[PBE+U] FeAg2O3 [#12]: largest local moment = 3.89 μ_B, magnetization = 0.00 T, magnitude of the spin polarisation P at the Fermi energy = 0.0 %, energy of the lowest non-ferromagnetic order relative to the ferromagnetic state = -25 meV per magnetic atom
[r2SCAN] CoSr2O3F [#65]: largest local moment = 2.80 μ_B, magnetization = 0.00 T, energy of the lowest non-ferromagnetic order relative to the ferromagnetic state = -2 meV per magnetic atom [measured: CoSr2O3F (alloy, I4/mmm): ordered moment 3.18 μB (for Co, 3 K, neutron powder diffraction)]
[r2SCANh] MoCl3 [#193]: largest local moment = 1.92 μ_B, magnetization = 0.00 T
[r2SCAN+D4] Nb2B3Br15 [#143] (remark: the magnetic order is undecided): largest local moment = 0.61 μ_B, magnetization = 0.03 T, energy of the lowest non-ferromagnetic order relative to the ferromagnetic state = 0.0 meV per magnetic atom
[r2SCAN] Mn2VSb3 [#194]: largest local moment = 3.81 μ_B, magnetization = 0.43 T, magnitude of the spin polarisation P at the Fermi energy = 18 %, energy of the lowest non-ferromagnetic order relative to the ferromagnetic state = -40 meV per magnetic atom
[r2SCAN+U] MnO2 [P-3m1]: largest local moment = 2.56 μ_B, magnetization = 0.63 T, energy of the lowest non-ferromagnetic order relative to the ferromagnetic state = -1 meV per magnetic atom [measured: MnO2 (P42/mnm): ordered moment 2.34 μB (for Mn)]
[r2SCAN] VO2 [#60]: largest local moment = 0.87 μ_B, magnetization = 0.40 T, magnitude of the spin polarisation P at the Fermi energy = 100 %, energy of the lowest non-ferromagnetic order relative to the ferromagnetic state = 23 meV per magnetic atom
[r2SCAN] Pd2HgF6 [#11]: largest local moment = 1.31 μ_B, magnetization = 0.00 T, energy of the lowest non-ferromagnetic order relative to the ferromagnetic state = -165 meV per magnetic atom
[r2SCAN] Al2CoSr2O7 [#113]: largest local moment = 3.02 μ_B, magnetization = 0.00 T, energy of the lowest non-ferromagnetic order relative to the ferromagnetic state = -28 meV per magnetic atom
[r2SCAN] SnNiSr7 [#139]: largest local moment = 0.05 μ_B, magnetization = 0.03 T, energy of the lowest non-ferromagnetic order relative to the ferromagnetic state = 24 meV per magnetic atom
[r2SCAN+U] Ba3FeOsO7 [Amm2] (remark: the magnetic order is undecided): largest local moment = 3.78 μ_B, magnetization = 0.11 T, energy of the lowest non-ferromagnetic order relative to the ferromagnetic state = -104 meV per magnetic atom
[r2SCAN] FeLiO2 [#122]: largest local moment = 3.52 μ_B, magnetization = 0.00 T, energy of the lowest non-ferromagnetic order relative to the ferromagnetic state = -410 meV per magnetic atom [measured: FeLiO2 (tetragonal, I41/amd): ordered moment 4.5 μB (for Fe, 77 K)]